DFT results

orthorhombic C2 Sc1 Ta1 (Imma); DFT (PBEsol); formation enthalpy: -0.75 eV atom⁻¹
tetragonal Sc1 V1 Zn2 (P4/mmm), ↑↓↑↓ spin stacking of (100) planes; DFT (PBEsol); DOS within ~0.4 eV of EF: 0.837 states/eV per atom; maximum local spin moment: 0.948 μB; energy difference E − EFM (reference initialized as FM): -62.99 meV per V atom
trigonal Cs1 O8 P2 Sb1 (P-3), [0001] axis strained uniaxially by +1.6%; HSE06@PBE; calculated electronic band gap: 5.10 eV
orthorhombic ordered Mg2Hf0.5Ti0.5O4 (P222_1), (001) in-plane biaxial strain of +1.6%; r2SCAN meta-GGA; length of lattice vector a: 6.138 Å; unit-cell parameter b: 6.171 Å; unit cell dimension c: 8.351 Å; calculated density: 4.742 g/cm^3; average nearest-neighbor distance: 1.983 Å; shortest Hf–X distance (X in the first shell): 2.032 Å
monoclinic Cd2 Pb1 S3 (Cc); DFT (PBEsol); atomic volume: 27.2 Å^3/atom
Bi1 Sb2 Sc1 Te6, ultrathin sheet, +1.5% in-plane biaxial strain; DFT (PBE) (remark: doubtful); electron affinity: 4.08 eV
cubic Ca3 N1 Sb1 (Pm-3m), [110] axis strained uniaxially by -1%; DFT (PBE); atomic volume: 23.1 Å^3/atom; vs measured: unstrained Ca3 N1 Sb1 (Pm-3m): volume 22.87 Å³/atom (diffraction)
ReRu (Pm-3m); DFT (PBEsol); atomic volume: 14.2 Å^3/atom
LaScO3 (P3m1); LAK; me*: 1.03 m0
rutile stannic oxide (P4_2/mnm), (110) in-plane biaxial strain of -2.4%; LAK; strain energy: 26.97 meV/atom; ⟨σ∥⟩ (tension positive): -14.86 GPa
monoclinic ordered WSe0.75Te1.25 (Pm), +1.5% equibiaxial strain in (001), other strain components zero; PBE+D3(BJ); calculated electronic band gap: 0.00 eV
CaF2-type nickel disilicide; RPBE; atomic volume: 13.8 Å^3/atom; vs measured: volume 13.17 Å³/atom (diffraction)